| Formula | Symmetry | System | expt. | Theory | Remark | Result |
|---|---|---|---|---|---|---|
| MgHg2SSe2 | Cmc21 | In substituting for Hg, 1 in 12 | - | LDA | doubtful: it includes the strain energy of another functional's geometry | substitutional energy -0.23 eV |
| NaFeGe2O6 pyroxene | - | (110) face, 13.1-Å-thick slab | - | r2SCAN+rVV10 | not the ground state | total magnetic moment per atom 0.50 μB/atom |
| Fe2Al | I41/amd | (001) face, 11.2-Å-thick slab | - | PBEsol | - | average nearest-neighbor distance 2.484 Å; film thickness t from the outermost nuclear positions 9.216 Å; shortest interatomic distance 2.447 Å |
| InGaF6 | P-31c | neutral In vacancy, 48-atom cell | - | HSE06 | doubtful | calculated largest gap near EF 3.357 eV |
| IrNi2 | I4/mmm | (001) surface, 5.1 Å film | - | HSE06 | - | calculated Eg 0.00 eV |
| ordered Mg0.5Zn0.5S | P3m1 | Au at the Mg position (Au_Mg), site fraction 1/9 | - | PBEsol | - | M_tot per cell 0.998 μ_B; largest local magnetic moment (spin contribution) 0.247 μ_B |
| LaAlSiO5 | C2/c | - | - | SevenNet-l3i5+D3(BJ) (machine-learned potential) | - | maximum phonon frequency at Γ (simulation cell) 929.5 cm⁻¹ |
| CoCu2 | I4/mmm | (001) face, 11.0-Å-thick slab | - | PET-OMat-S (machine-learned potential) | - | surface energy 1.59 J m⁻² |
| Ba3In3Ga2 | P63/mmc | neutral Ba vacancy defect (Vac_Ba) (14-fold site), 32-atom host supercell | - | vdW-DF | - | density of states within about 0.4 eV of the Fermi energy 0.548 states/eV per atom |
| Ir2Co5 | C2/m | (001) face, 16.8-Å-thick slab | - | MACE-MPA-0 (machine-learned potential) | - | surface energy 2.49 J m⁻² |
| CdGeO3 | C2/c | (001) face, 10.5-Å-thick slab | - | r2SCAN | - | electron affinity (EA) 4.86 eV |
| CrRh2Sn | I4/mmm | neutral Rh-on-Sn antisite (Rh_Sn), 32-atom host supercell | - | r2SCAN | - | mean radial shift ⟨Δr⟩ of the defect's first neighbours (negative if inward) -0.061 Å; maximum displacement of a host atom from its unrelaxed position 0.171 Å |
| HfAuIn | I4/mmm | (110) face, 4.8-Å-thick slab | - | HSE06 | - | density of states within about 0.2 eV of the Fermi energy 0.632 states/eV per atom |
| Ir8In | I4/mmm | - | - | MACE-MPA-0 (machine-learned potential) | without LO-TO splitting | maximum zone-center phonon frequency (no LO-TO splitting) 180 cm⁻¹ |
| PbClBr | Pnma | (110) face, 3.9-Å-thick slab | - | HSE06 | - | ionization potential (IP) 7.60 eV |
| Rb2Te5 | C2/m | neutral native Rb interstitial (Rb_i), 28-site supercell, μ_Rb at the Rb-rich limit | - | r2SCAN+D3(BJ)+SOC | doubtful: it includes the strain energy of another functional's geometry | formation enthalpy -0.60 eV |
| ordered Sc0.75Ga0.25N | C2/m | (010) face, 6.2-Å-thick slab | - | r2SCAN+rVV10+SOC | - | calculated minimum direct band gap 1.877 eV |
| MoIr2Al8 | Immm | neutral Al-on-Ir antisite (Al_Ir), 44-atom host supercell | - | r2SCAN | - | mean radial shift ⟨Δr⟩ of the defect's first neighbours (negative if inward) 0.084 Å; maximum displacement of a host atom from its unrelaxed position 0.115 Å |
| ilmenite-type ZnSiO3 | R-3 | Ge at the Zn position (Ge_Zn), site fraction 1/8 | - | AM05 | - | substitutional energy 2.32 eV |
| WMo2SnS8 | Pm | - | - | r2SCAN+D3(BJ) | - | atomic volume 19.2 A^3/atom |
| Co3Si | I4/mcm | (101) face, 4.0-Å-thick slab | - | PBEsol | - | surface energy 2.19 J m⁻² |
| ordered In0.5Ga0.5N | Pc | As at the N position (As_N) (site 3 of 4), site fraction 1/16 | In0.5Ga0.5N (alloy, wurtzite, P63mc): band gap = 1.75 eV (film, 295 K, optical absorption) | r2SCAN | - | calculated largest gap near EF 0.399 eV; calculated HOMO-LUMO energy gap ΔEHL 0.399 eV |
| V2AlN | P63/mmc | (11-20) face, 4.3-Å-thick slab | - | r2SCAN | - | work function φ 3.86 eV |
| Au12InSi | R-3 | - | - | HSE06 | - | density of states within about 0.4 eV of the Fermi energy 0.218 states/eV per atom |